With PBEsol+U+SOC, we obtain for CuAgCoBr4 in I-4, no. 82 a net magnetic moment μ of 0.43 μ_B/atom.
With SCAN, we obtain for Li2NiO2 in P-3m1, no. 164 a net magnetic moment μ of 0.40 μ_B/atom.
With TASK, we obtain for SrCuBr4 in I4/mcm a net magnetic moment μ of 0.17 μ_B/atom.
Calculations on BaSr2NiO4 in C2/c, no. 15 (at 5 GPa) with optB88-vdW yield a net magnetic moment μ of 0.25 μ_B/atom.
Calculations on Sc3FeO in Pm-3m, no. 221 (-1.5% biaxial strain in the (111) plane) with DFT (PBEsol) yield a net magnetic moment μ of 0.23 μ_B/atom.
With DFT (PBEsol), we obtain for AuCrS2 in R-3m, no. 166 (-2% biaxial strain in the (10-10) plane) a net magnetic moment μ of 0.00 μ_B/atom.
Calculations on V3S3SeTe2 in Cm, no. 8 with PBEsol+SOC yield a net magnetic moment μ of 0.24 μ_B/atom.
Calculations on FePd3 in P4/mmm, no. 123 with PBEsol+SOC yield a net magnetic moment μ of 0.00 μ_B/atom. Experimentally, FePd3 (Pm-3m) has a saturation moment per atom of 1.147 μB (experimental moment per unit cell).
With DFT (PBEsol), we obtain for Ag2Rh3Zn in P4/mmm (on the lattice of Ag2Cu3Zn) a net magnetic moment μ of 0.08 μ_B/atom.
With DFT (PBEsol), we obtain for Fe3GaAl2 in P4/mmm, no. 123 (-3.6% biaxial strain in the (001) plane) a net magnetic moment μ of 0.35 μ_B/atom.
Calculations on FeBiO4 in Cmmm, no. 65 with r2SCAN meta-GGA yield a net magnetic moment μ of 0.82 μ_B/atom.
Calculations on MgNiO2 in I4_1/amd, no. 141 with OFR2 (remark: not the ground state) yield a net magnetic moment μ of 0.50 μ_B/atom.
With WC, we obtain for MnRhPtIn in F-43m, no. 216 a net magnetic moment μ of 1.16 μ_B/atom.
With r2SCAN+rVV10, we obtain for B2 NiMn (+3% uniaxial strain along [111]) a net magnetic moment μ of 2.41 μ_B/atom.
With optB86b-vdW, we obtain for PtMn3B2 in Fmm2 a net magnetic moment μ of 1.08 μ_B/atom.
With HSE06 hybrid DFT, we obtain for Mn2FeSn in F-43m, no. 216 a net magnetic moment μ of 2.84 μ_B/atom. Experimentally, Mn2FeSn (alloy, P63/mmc) has a saturation moment per atom of 1.045 μB (5 K, neutron powder diffraction).
Calculations on YFe2S3 in P-3m1, no. 164 with WC (remark: not the ground state) yield a net magnetic moment μ of 1.15 μ_B/atom.
With MS-PBEl, we obtain for Ti2V3CN4 in P-6m2, no. 187 (on the lattice of Ti2Nb3CN4) a net magnetic moment μ of 0.13 μ_B/atom.
Calculations on Re4S3Se5 in P3m1, no. 156 (on the lattice of W4S3Se5) with rVV10 yield a net magnetic moment μ of 0.01 μ_B/atom.
Calculations on Mg3Zn3Y4Mn2 in I4/mmm, no. 139 with r2SCAN meta-GGA yield a net magnetic moment μ of 0.63 μ_B/atom.
Calculations on Pb2Fe2OS2F2 in I4/mmm, no. 139 (at 2 GPa) with DFT (PBEsol) yield a net magnetic moment μ of 0.77 μ_B/atom.
Calculations on MoW2Mn6Pt3 in C2/m with SOGGA11 yield a net magnetic moment μ of 0.39 μ_B/atom.
Calculations on InScTi2Ag2 in I4mm with r2SCAN meta-GGA yield a net magnetic moment μ of 0.50 μ_B/atom.
With SCAN+rVV10, we obtain for FeF4 in Cmmm, no. 65 (remark: not the ground state) a net magnetic moment μ of 0.00 μ_B/atom.